* Rb2NaGaF6 (Fm-3m): DFT (r2SCAN) mean atomic volume 14.7 A^3/atom
* ScOs2Si2 (Pbcm): DFT (r2SCAN) mean atomic volume 14.8 A^3/atom
* tetragonal lutetium oxybromide (LuOBr) (No. 129): rev-vdW-DF2 mean atomic volume 19.7 A^3/atom; vs experiment: volume = 19.73 Å³/atom (293 K, diffraction)
* tetragonal potassium metagallate (KGaO2) (No. 122): DFT (r2SCAN) mean atomic volume 15.1 A^3/atom; vs experiment: KGaO2 (Pbca): volume = 15.07 Å³/atom (diffraction)
* GeBr3 (C2/m): r2SCAN+D4 mean atomic volume 35.6 A^3/atom
* Ce2Rh3Si5 (Ibam): DFT (r2SCAN) mean atomic volume 16.9 A^3/atom
* orthorhombic K2MgPdF6 (No. 51): DFT (r2SCAN) mean atomic volume 14.1 A^3/atom
* orthorhombic MnFeAl2 (No. 47): DFT (r2SCAN) mean atomic volume 13.2 A^3/atom
* cubic Cs2LiTlF6 (No. 225): HSEsol mean atomic volume 16.4 A^3/atom
* orthorhombic Ba2BiAs2 (No. 69): DFT (PBE) mean atomic volume 34.7 A^3/atom
* Lu2Os3Be (P63/mmc): DFT (r2SCAN) mean atomic volume 16.4 A^3/atom
* cubic Ba2RuO6 (No. 225): DFT (PBE) mean atomic volume 15.5 A^3/atom
* rhombohedral Tl2PbO2 (No. 166): DFT (PBEsol) mean atomic volume 20.5 A^3/atom
* ThCoC2 (Amm2): DFT (r2SCAN) mean atomic volume 13.1 A^3/atom
* orthorhombic Sr2PtBi (No. 63): DFT (PBE) mean atomic volume 32.6 A^3/atom
* C2H6O2Se (C2/c): r2SCAN+D4 mean atomic volume 9.7 A^3/atom; vs experiment: volume = 10.22 Å³/atom (243 K, diffraction)